When ordered Ba0.5Sr0.5HfO3 (#123) ([001] axis strained uniaxially by +1%) is calculated with PBE0@PBE, the calculated bandgap is 6.11 eV.
When Na2S (Pnma) is calculated with PBEsol+D3(BJ), the E_f is -1.17 eV per atom. As measured, Na2S (Fm-3m) has a formation enthalpy of -365 kJ/mol (298 K, thermochemical tables).
When TaCd3 (Pm-3m) is calculated with GGA-PBEsol, the bulk modulus B is 121 GPa.
When SnSi3C2Ge2 (Pm) (+1.2% shear strain between [001] and [010]) is calculated with DFT-LDA, the strain energy per atom is 0.418 meV per atom and the shear stress σs is 0.742 GPa.
We ran GGA-PBEsol on InGa2As3 (I-4m2) (-0.8% biaxial strain in the (001) plane) and found that its V/N is 24.3 Å³/atom.
We ran GGA-PBEsol on a two-dimensional (2D) nanosheet of tin platinum selenide SnPt2Se6 (under an in-plane biaxial strain of +2%) and found that its ionization potential is 5.56 eV.
We ran r2SCAN meta-GGA on Pb3Ti2SnO9 (Pm) (remark: doubtful) and found that its mh* (harmonic average over directions) is 0.608 m_e.
We ran PW91+U on a two-dimensional (2D) nanosheet of copper tungsten sulfide Cu2WS4 (uniaxially strained in-plane by +2%, normal to a shortest lattice vector) and found that its mh* (harmonic average over directions) is 0.600 m_e, its strain energy per atom is 2.379 meV per atom and its uniaxial stress (tension positive) is 0.905 N/m.
We ran r2SCAN meta-GGA on ferroelectric LiNbO3 (ε_biax = +2.4% in the (11-20) plane) and found that its calculated Eg (direct) is 3.816 eV. Experiment gives unstrained LiNbO3 (R3c) a smallest direct gap of 3.9 eV (single crystal, 298 K, direct transition).
We ran rigid-ion Morse (force field) on ordered Ge0.5Si0.5O2 (#14) (uniaxial [001] strain of +2.25%, laterally clamped) and found that its strain energy per atom is 6.230 meV per atom and its σ_uniaxial (tensile > 0) is 9.731 GPa.
When the calcium tin zinc oxide CaSn2ZnO4 (#99) is calculated with rVV10, the mh* (harmonic average over directions) is 1.068 m_e.
When Ni3PtSi4 (Pm) is calculated with GGA-PBE, the density of electronic states g(E) within roughly 0.2 eV on either side of the Fermi level is 0.307 states/eV per atom.
We ran GGA-PBEsol on the strontium scandium hafnium oxide SrSc2HfO6 (#44) (ε_biax = -0.75% in the (001) plane) and found that its lattice parameter along the a axis is 5.710 Å, its b lattice parameter is 7.873 Å, its length of lattice vector c is 5.507 Å, its theoretical density is 6.064 g/cm3, its average nearest-neighbor distance ⟨dNN⟩ is 2.059 Å and its shortest bond length from Hf to its first coordination sphere is 2.018 Å.
When the cobalt gold nickel silicide CoAuNi2Si4 (#6) is calculated with PET-OMAD-S (machine-learned potential), the V/N is 12.8 Å³/atom.
We ran GFN1-xTB (tight binding) on fluorite-type CoSi2 (#225) (ε_biax = +2.4% in the (001) plane) and found that its frequency of the lowest Γ-point optical mode (negative values denote imaginary frequencies) is 266.0 cm⁻¹.
When SnPN3 (#38) is calculated with DFT-LDA, the me* is 0.51 m_e.